DFT results

Compound; Space group; System; Theory; Calculated smallest direct gap [eV]; measured
LaSi₂NbO₈; I4̄m2; -; DFT-LDA; 2.427; -
hieratite (K₂SiF₆); -; -; HSEsol; 9.853; optical gap 9.6 eV (powder, 7.3 K, exciton peak in synchrotron VUV luminescence excitation spectrum)
TiSi₃C₄; P3m1; -; GGA-PBEsol; 1.072; -
gallium aluminum sulfide (GaAlS₃); C2/m; (001) facet, 13.5 Å slab; HSE06@PBE; 2.664; -
hexagonal-diamond Ge; P63/mmc; -; HSEsol; 0.323; -
strontium telluride (SrTe); -; thin film exposing the (001) face, ≈13 Å thick, Sr → Ca substitution at the outermost Sr sites; HSE06@PBE; 2.716; -
BiSeI; Pnma; -; HSE; 2.268; BiSeI (Pnma): smallest direct gap 1.39 eV (film, room-temperature photoluminescence peak)
BiTeCl; P6₃mc; ultrathin sheet, 3 layers thick; PBE+D3; 0.386; BiTeCl (P63mc): band gap 0.77 eV (an absorption edge that doping may raise slightly, at 5 K, by infrared transmission, on thin flakes)
Li₂ClF; P4/mmm; (110) facet, 21.2 Å slab; r2SCAN+D3(BJ); 7.290; -
ZnTe; F-43m; (110) surface, 15.0 Å film; r2SCAN+D3(BJ); 2.192; bulk ZnTe (cubic, F-43m): band gap 2.25 eV (300 K)
KAlTe2; I4/mcm; (101) surface, 5.3 Å film; HSE06@PBE; 3.132; -
MgGeN₂; P3m1; (112̄0) facet, 8.0 Å slab; HSE06@PBE; 1.983; MgGeN2 (Pna21): band gap 4.28 eV (film, optical transmittance)
ordered Mg₀.₂Zn₀.₈S; I4̄; (100) facet, 17.1 Å slab; PBE0@PBE; 3.482; -
Ga3AlAs4; R3m; -; HSE06+D3(BJ)-ATM; 1.601; Ga0.75Al0.25As (alloy, F-43m): band gap 1.81 eV (film, 300 K, direct, reflectivity)
ordered WS₁.₅Te₀.₅; Pmn2₁; ultrathin sheet, 2 layers thick; r2SCAN+rVV10; 0.854; -
CdZnSSe; P3m1; (112̄0) facet, 6.1 Å slab; GGA-PBEsol; 1.970; Cd0.5Zn0.5S0.5Se0.5 (wurtzite, P63mc): band gap 2.45 eV (film, 300 K, optical transmission)
tetragonal YOF; P4/nmm; (100) facet, 3.8 Å slab; r²SCAN; 5.176; bulk YOF (R-3m): band gap 7.2 eV (powder)
lithium silver chloride (LiAgCl₂); R3m; (112̄0) facet, 8.0 Å slab; HSE; 4.363; -
rock salt CsI; -; -; SCAN; 4.514; CsI (Pm-3m): band gap 6.0 eV (approximate, undoped)
Ge₂SiN₄; P2₁/m; (010) facet, 4.6 Å slab; DFT-LDA; 0.481; -
ordered Sc₀.₅Al₀.₅N; I4₁/amd; (001) facet, 8.3 Å slab; GGA-PBEsol; 1.228; -
InGaN2; P3m1; (11-20) surface, 10.0 Å film; HSE06@PBE; 1.746; In0.5Ga0.5N (alloy, wurtzite, P63mc): band gap 1.75 eV (film, 295 K, optical absorption)
Zn2SSe; P3m1; (11-20) surface, 5.8 Å film; HSE06@PBE; 3.610; -
Janus SnSSe; P3m1; ultrathin sheet, 2 layers thick; r2SCAN+rVV10; 1.518; -
BaLiTeF; P4/nmm; (100) facet, 6.7 Å slab; PBE0@PBE; 3.044; -
indium aluminum arsenide (InAl₂As₃); P3m1; (112̄0) facet, 8.2 Å slab; HSE06@PBE; 2.088; -
BaSrO2; P4/mmm; -; HSE06@PBE; 3.864; -
intermetallic ZnBi; Pbca; (001) facet, 4.1 Å slab; GGA-PBEsol; 0.850; -
ordered In₀.₅Ga₀.₅Sb; P3m1; (112̄0) facet, 8.9 Å slab; GGA-PBEsol; 1.146; bulk In0.5Ga0.5Sb (alloy, F-43m): band gap 0.43 eV
SnCO4; I-4; (100) surface, 9.7 Å film; HSE06@PBE; 3.896; -
ordered Sc₀.₈In₀.₂N; I4/mmm; (110) facet, 6.8 Å slab; GGA-PBEsol; 0.924; -
AlBN₂; Cm; (010) facet, 5.4 Å slab; HSE06@PBE; 3.494; -